First-principles data

We ran r²SCAN on Cu1 F6 Y1 in R-3 and found that its net moment is 0.25 μB per atom.

When ZnCuHf2O6 in R3 is calculated with GGA-PBEsol, the net moment is 0.10 μB per atom.

Experimentally, B2 Np1 (P6/mmm) has a saturation moment per atom of 0.1 μB (AlB2 type, approximate, magnetization). We ran rMS-RPBEl on B2 Np1 in P6/mmm and found that its net moment is 0.00 μB per atom.

When Mo1 S4 Se2 V2 in P3m1 is calculated with rev-vdW-DF2, the net moment is 0.17 μB per atom.

We ran PBEsol+U on O3 Pu2 in P-3m1 and found that its net moment is 2.00 μB per atom.

We ran OFR2 on Sr2CoB2O6 in C2/m and found that its net moment is 0.27 μB per atom.

We ran BEEF-vdW on Co5 Ni1 Rh4 in P-6m2 (uniaxial strain ε = +1% along [11-20]) and found that its net moment is 1.07 μB per atom.

We ran r²SCAN on Cr1 Pt7 in I4/mmm and found that its net moment is 0.38 μB per atom.

When Ce1 Cu2 La3 O8 in Amm2 is calculated with HSE, the net moment is 0.01 μB per atom.

When Al2 Np1 (Fd-3m) is measured, the saturation moment per atom is 0.4033 μB (bulk magnetization). We ran r²SCAN on Al2 Np1 in Fd-3m and found that its net moment is 1.45 μB per atom.

When Ru3Ag2Co7 in P3m1 is calculated with BEEF-vdW, the net moment is 0.86 μB per atom.

When Bi2 Fe1 O6 in Pnnm is calculated with LDA+U, the net moment is 0.28 μB per atom.

We ran GGA-PBEsol on Pu1 Ru2 Si2 in Fmmm (+2.4% biaxial strain parallel to (001)) (remark: not the ground state) and found that its net moment is 0.00 μB per atom.

We ran r2SCAN+D3(BJ) on C26H12Br4FeO2S12 in C2/c (+2% biaxial strain parallel to (001)) and found that its net moment is 0.09 μB per atom.

We ran LDA+U on F6 Sr1 V1 in R-3m (ferromagnetic configuration) and found that its net moment is 0.12 μB per atom.

When Co1 Mn3 Ni5 Pt1 in Pm is calculated with BEEF-vdW, the net moment is 1.50 μB per atom.

When C14H16Cu2N8S4 in P-1 (at 1 GPa) is calculated with PBEsol+SOC, the net moment is 0.05 μB per atom.

We ran SCAN on FeNiMn2O6 in R3 (remark: not the ground state) and found that its net moment is 1.20 μB per atom.

We ran rev-vdW-DF2 on Ag1 Cr1 P2 S6 in P2/c (uniaxial strain ε = -2.4% along [001]) (remark: not the ground state) and found that its net moment is 0.30 μB per atom.

We ran GGA-PBEsol on VPt2SSe5 in P3m1 and found that its net moment is 0.14 μB per atom.

Measurements on unstrained UPSe (I4/mmm) find a saturation moment per atom of 0.3433 μB (5 K, spontaneous moment from easy-axis magnetisation). When UPSe in P4/nmm (+2.4% uniaxial strain along [001], other dimensions held) is calculated with LDA, the net moment is 0.68 μB per atom.

We ran GGA-PBEsol on Fe2 Ni5 Pd5 in Pmm2 (Pmm2 configuration, 38% heteroatomic pairs) and found that its net moment is 0.92 μB per atom.

When Al6 Ba1 Mn1 in P4/mmm is calculated with GGA-PBEsol, the net moment is 0.34 μB per atom.

We ran LDA on Cl7 Fe1 Te1 in P1 (at a pressure of 4 GPa) and found that its net moment is 0.56 μB per atom.